Computed values

monoclinic HfO2 in P21/c
functional: DFT (PBEsol)
remark: without LO-TO splitting
highest phonon wavenumber at q = 0 (without LO–TO splitting): 768 cm⁻¹
measured: highest zone-centre phonon 774 cm⁻¹ (monoclinic, highest Raman-active mode, Raman spectroscopy)

CdZnTe2 in P3m1, -2% strain applied along the [11-20] axis
functional: r2SCAN meta-GGA
average electron effective mass: 0.10 m0

Cu2HgSiSe4 in I-4
functional: PET-MAD-S 1.6 (machine-learned potential)
Hill-averaged shear modulus GH: 22.91 GPa
Hill Young's modulus EH: 61.23 GPa
C11: 81.42 GPa
C12: 51.52 GPa
C13: 53.33 GPa
C33: 81.00 GPa

MgZnGe2O6 in R3, -2% (0001) biaxial strain
functional: mBJ
calculated energy band gap: 5.19 eV

CaMgCuO3 in Imm2, at 4 GPa
functional: DFT (PBEsol)
D(E) averaged from about 0.2 eV below to about 0.2 eV above EF: 0.117 states/eV per atom

HfV2O6 in P-3m1
functional: MACE-MPA-0 (machine-learned potential)
Hill-averaged shear modulus GH: 77.54 GPa
Hill Young's modulus EH: 210.3 GPa
C11: 344.5 GPa
C12: 171.4 GPa
C13: 209.1 GPa
C33: 324.3 GPa

Li2MgZrO4 in I-4m2, -0.8% strain applied along the [001] axis
functional: DFT (PBEsol)
E_strain: 0.184 meV atom⁻¹
uniaxial stress (tension positive): -0.785 GPa

K6Si2O7 in P21/c, +1.6% uniaxial strain along [010]
functional: r2SCAN meta-GGA
E_strain: 0.826 meV atom⁻¹
uniaxial stress (tension positive): 0.965 GPa

trigonal Se in P3221
functional: DFT (PBEsol)
remark: doubtful: it relaxed to a cell whose proportions differ from the given one's by over 8%
Hill-averaged shear modulus GH: 19.46 GPa
Hill Young's modulus EH: 47.67 GPa
C11: 36.61 GPa
C12: 10.31 GPa
C13: 28.93 GPa
measured: shear modulus 6.46 GPa (gray), Young's modulus 24 GPa, C11 18.7 GPa (hexagonal, single crystal, 300 K), C12 7.1 GPa (hexagonal, single crystal, 300 K), C13 20.2 GPa (at room temperature, on a single crystal)

NdFe2BAs in Cmcm
functional: DFT (PBE)
atomic volume: 14.8 Å³/atom

GeHfO4 in P-6m2
functional: r2SCAN meta-GGA
volumetric mass density: 3.467 g/cm3
average distance from each atom to its closest neighbor: 1.779 Å
a-axis length: 5.994 Å
cell length c: 9.701 Å
avg. NN distance at the Hf site (4 neighbors): 1.931 Å

SnGeSi2O8 in P2/m, +3% uniaxial strain along [010]
functional: rigid-ion Morse (force field)
atomic volume: 9.6 Å³/atom

Zr4AlN3 in P63/mmc
functional: DFT (PBEsol)
atomic volume: 13.9 Å³/atom

C in Fd-3m, at 1.5 GPa
functional: r2SCAN+rVV10
atomic volume: 5.6 Å³/atom
measured: C (Fd-3m) at ambient pressure: volume 5.67 Å³/atom (293 K, diffraction)

indium(III) fluoride in Pm-3m, biaxially strained by -3.6% in the (001) plane, cell otherwise fixed
functional: GW (G₀W₀@PBE)
calculated min. direct gap: 8.787 eV
measured: unstrained InF3 (R-3c): band gap 8.2 eV

BaSrTi2O6 in Pmm2, +1% biaxial strain in the (100) plane
functional: rigid-ion Morse (force field)
remark: doubtful
E_strain: 1.662 meV atom⁻¹
mean in-plane normal stress in the tension-positive convention: 2.131 GPa

fcc niobium metal
functional: PET-OMat-S (machine-learned potential)
atomic volume: 18.9 Å³/atom
measured: Nb (Im-3m): volume 18.07 Å³/atom (diffraction)

InAl5N6 in P3m1, on the lattice of InGa5N6
functional: B3LYP
calculated min. direct gap: 2.869 eV

CSiO4 in P21
functional: MACE-MPA-0 (machine-learned potential)
Hill-averaged shear modulus GH: 42.73 GPa
Hill Young's modulus EH: 102.9 GPa

Pb8S3Se5 in Pm, biaxially strained by +1.6% in the (001) plane, cell otherwise fixed
functional: rev-vdW-DF2
calculated energy band gap: 0.45 eV

AlBAs2 in R3m
functional: SCAN
atomic volume: 18.2 Å³/atom

Mg6SSe3Te2 in P3m1
functional: r2SCAN meta-GGA
directional harmonic mean hole mass ⟨1/mh*⟩⁻¹: 0.552 m0

Be2AlN2Cl in P-6m2
functional: SevenNet-l3i5+D3(BJ) (machine-learned potential)
softest optical mode frequency at q = 0 (negative if unstable): -30.31 cm⁻¹

Cu3In2ScO6 in P-3m1
functional: HSEsol
calculated energy band gap: 1.84 eV